| Compound | Symmetry | Case | lab value | Theory | Remark | Result |
|---|---|---|---|---|---|---|
| Ga2Se3 | I41md | Cl substituting for Se (3-fold site), 1 in 24 | undoped Ga2Se3 (β, Cc): band gap = 2.04 eV (77 K, indirect, electroabsorption) | PBEsol | - | theoretical max. energy gap near E_F 1.641 eV; theoretical E_LUMO − E_HOMO 0.000 eV |
| AsCs2Tl(010) surface | P21/m | film 5.0 angstroms in thickness | - | HSE12s | - | CBM depth below vacuum 0.92 eV |
| Sc3GaAlN5 | Imm2 | (010) surface, 4.4 Å film | - | HSE06 | - | CBM depth below vacuum 2.14 eV |
| CaMg6Y | P4/mmm | Zn(Mg) defect (site 1 of 2), 1 out of 24 | - | PBEsol | - | energy of substitution 0.00 eV |
| Se2Sn | R-3m | 2D form, thickness of 3 layers | - | PBEsol+D3(BJ) | - | IP 5.88 eV |
| La4Sc(110) surface | I4/mmm | film 7.7 angstroms in thickness | - | HSE06 | - | work function φ 2.77 eV |
| Bi4SSe3Te2 | Cm | - | - | r²SCANh | - | theoretical electronic band gap 1.21 eV |
| RhZn2Al6 | P-62m | (10-10) surface, 6.1 Å film | - | PBEsol | - | density of states within about 0.2 eV of the Fermi energy 0.502 states/eV per atom |
| CY2 electride | - | - | a = 3.625, c = 17.964 Å (diffraction) | r2SCAN | - | a 3.618 angstrom; c 18.39 angstrom; ρ_calc 4.537 g/cm3; ⟨d_NN⟩ 2.486 angstrom; shortest interatomic distance 2.486 angstrom |
| Al6CoGe2 | P-62m | - | - | PBEsol | - | density of states within about 0.2 eV of the Fermi energy 0.234 states/eV per atom |
| PoS | P1 | V(Po)^{0} defect (1-fold site), S-rich limit, 24-atom supercell | - | r2SCAN | doubtful: it includes the strain energy of another functional's geometry | defect formation enthalpy ΔH_f 1.42 eV |
| NiAs-type AlAs | P63/mmc | Mg(Al) defect, 1 out of 18 | - | HISS | - | density of states within about 0.4 eV of the Fermi energy 0.207 states/eV per atom |
| 1T-VS2 | P-3m1 | Te substituting for V, 25% Te | - | rVV10+SOC | - | density of states within about 0.4 eV of the Fermi energy 0.433 states/eV per atom; net magnetic moment of the simulation cell (spin only) 3 Bohr magnetons; maximum site-projected spin moment 1.094 Bohr magnetons; largest orbital moment magnitude on any atom 0.015 Bohr magnetons |
| Ni12P7Yb2 | P-6 | - | - | r²SCAN+SOC | doubtful: the average over energy may be far from the value at the Fermi level itself, and can even change the other way | density of states within about 0.4 eV of the Fermi energy 1.237 states/eV per atom |
| Cu2Nb8O21 | C2/m | Ge(O) defect (site 3 of 8), 1 out of 21 | - | HSE06 | - | energy of substitution 8.26 eV |
| CaMnSe3Sr | Cmcm | Ag(Mn) defect, 1 out of 6 | - | r2SCAN | not the ground state | energy of substitution 1.77 eV |
| Au2GaLaSn(100) surface | P4/nmm | film 9.1 angstroms in thickness | - | HISS+SOC | - | theoretical electronic band gap 0.00 eV |
| Al5Co2Ta | I4/mmm | V(Co)^{0} defect, 40-site supercell, all Δμ = 0 relative to the elemental phases | - | SevenNet-0 (machine-learned potential) | - | defect formation enthalpy ΔH_f 1.09 eV |
| Sc2HfIn | P4/mmm | - | - | PBEsol | without LO-TO splitting | highest optical phonon frequency at Γ 202 1/cm |
| Ba2Ag6As5 | I4/mmm | (101) surface, 4.5 Å film | - | r2SCAN | - | work function φ 2.81 eV |
| C4Mo2TiZr | C2/m | - | - | BEEF-vdW | doubtful: it includes the strain energy of another functional's geometry | formation energy per atom -0.45 eV/atom |
| Ni2SnZr(110) surface | Fm-3m | film 11.0 angstroms in thickness | - | LDA | - | density of states within about 0.2 eV of the Fermi energy 0.785 states/eV per atom |
| Ba2Ir3RhSn4 | P-4m2 | - | - | PBEsol | - | density of states within about 0.4 eV of the Fermi energy 0.632 states/eV per atom |
| ordered InAs0.4Sb0.6 | Cm | O(i)^{0} defect, 30-site supercell, all Δμ = 0 relative to the elemental phases | - | PBEsol | - | defect formation enthalpy ΔH_f -0.97 eV |